DFT results

| formula | space group | theory | result | lab value |
|---|---|---|---|---|
| Pd2Co2GeSi3 | Pm | PET-OMat-S (machine-learned potential) | modulus of rigidity (Hill average) 63.97 GPa; polycrystalline Young's modulus (Hill) 169.2 GPa; ν (Hill average) 0.323; longitudinal acoustic velocity (polycrystalline average) 5.771 km/s; polycrystalline transverse sound velocity 2.953 km/s; elastic Debye temperature θ$_D$ 410.6 K | - |
| IrCu | P63/mmc | SevenNet-l3i5 (machine-learned potential) | modulus of rigidity (Hill average) 73.15 GPa; polycrystalline Young's modulus (Hill) 199.0 GPa; c$_{11}$ 419.4 GPa; c$_{12}$ 230.5 GPa; c$_{13}$ 145.5 GPa; c$_{33}$ 310.3 GPa | - |
| RuCo3Si8 | Cmmm | PET-OMat-S (machine-learned potential) | modulus of rigidity (Hill average) 56.96 GPa; polycrystalline Young's modulus (Hill) 153.4 GPa | - |
| Co$_{10}$Pd$_5$Ni | Pm, monoclinic | EAM (force field) | modulus of rigidity (Hill average) 51.51 GPa; polycrystalline Young's modulus (Hill) 140.6 GPa | - |
| Li$_2$TaOF$_5$ | P3$_1$, trigonal | SevenNet-l3i5+D3(BJ) (machine-learned potential) | modulus of rigidity (Hill average) 36.41 GPa; polycrystalline Young's modulus (Hill) 89.79 GPa; c$_{11}$ 96.09 GPa; c$_{12}$ 28.69 GPa; c$_{13}$ 35.70 GPa; c$_{33}$ 115.0 GPa | - |
| 4H-Si | P63/mmc | DFT (LDA) | modulus of rigidity (Hill average) 65.10 GPa; polycrystalline Young's modulus (Hill) 159.6 GPa; c$_{11}$ 192.8 GPa; c$_{12}$ 56.25 GPa; c$_{13}$ 40.44 GPa | Si (Fd-3m): shear modulus = 64 GPa (300 K), Young's modulus = 160 GPa (roughly) |
| Zr$_2$Ti$_2$CoPt | C2/m, monoclinic | PET-OMat-S (machine-learned potential) | modulus of rigidity (Hill average) 64.84 GPa; polycrystalline Young's modulus (Hill) 168.8 GPa | - |
| Pt$_2$PdNiGe$_4$ | Pm, monoclinic | PET-OMat-S (machine-learned potential) | modulus of rigidity (Hill average) 45.54 GPa; polycrystalline Young's modulus (Hill) 122.4 GPa; ν (Hill average) 0.344; longitudinal acoustic velocity (polycrystalline average) 4.184 km/s; polycrystalline transverse sound velocity 2.039 km/s; elastic Debye temperature θ$_D$ 270.5 K | - |
| Au$_2$BiAlO$_4$ | P-3m1, trigonal | MACE-MPA-0 (machine-learned potential) | modulus of rigidity (Hill average) 25.37 GPa; polycrystalline Young's modulus (Hill) 70.80 GPa; c$_{11}$ 121.9 GPa; c$_{12}$ 86.13 GPa; c$_{13}$ 91.98 GPa; c$_{33}$ 317.5 GPa | - |
| In3Ga5N4As4 | P3m1 | PET-MAD-S 1.6 (machine-learned potential) | modulus of rigidity (Hill average) 35.26 GPa; polycrystalline Young's modulus (Hill) 93.36 GPa; c$_{11}$ 122.7 GPa; c$_{12}$ 61.69 GPa; c$_{13}$ 65.41 GPa; c$_{33}$ 175.8 GPa | - |
| Ga$_4$P$_2$AsSb | Pmm2, orthorhombic | DFT-PBE | modulus of rigidity (Hill average) 41.17 GPa; polycrystalline Young's modulus (Hill) 101.3 GPa; ν (Hill average) 0.230; empirically estimated Vickers hardness 6.216 GPa; longitudinal acoustic velocity (polycrystalline average) 4.988 km/s | - |
| NiTi$_2$S$_2$Se$_2$ | C2/m, monoclinic | SevenNet-0 (machine-learned potential) | modulus of rigidity (Hill average) 36.66 GPa; polycrystalline Young's modulus (Hill) 96.63 GPa | - |
| TaP | I4$_1$md, tetragonal | DFT-PBEsol | modulus of rigidity (Hill average) 121.1 GPa; polycrystalline Young's modulus (Hill) 306.9 GPa; c$_{11}$ 371.7 GPa; c$_{12}$ 182.5 GPa; c$_{13}$ 145.9 GPa; c$_{33}$ 305.7 GPa | - |
| IrCo$_2$NiCu$_4$ | P4/mmm, tetragonal | PET-OMat-S (machine-learned potential) | modulus of rigidity (Hill average) 43.87 GPa; polycrystalline Young's modulus (Hill) 121.7 GPa; c$_{11}$ 183.3 GPa; c$_{12}$ 179.3 GPa; c$_{13}$ 178.4 GPa; c$_{33}$ 182.7 GPa | - |
| ZnLu$_2$S$_4$ | Fd-3m, cubic | PET-OMAD-S (machine-learned potential) | modulus of rigidity (Hill average) 25.42 GPa; polycrystalline Young's modulus (Hill) 68.44 GPa; c$_{11}$ 101.8 GPa; c$_{12}$ 60.49 GPa; c$_{44}$ 29.18 GPa; ν (Hill average) 0.346 | - |
| La$_2$YAlO$_6$ | Pm, monoclinic | DFT-PBE | modulus of rigidity (Hill average) 33.22 GPa; polycrystalline Young's modulus (Hill) 88.80 GPa | - |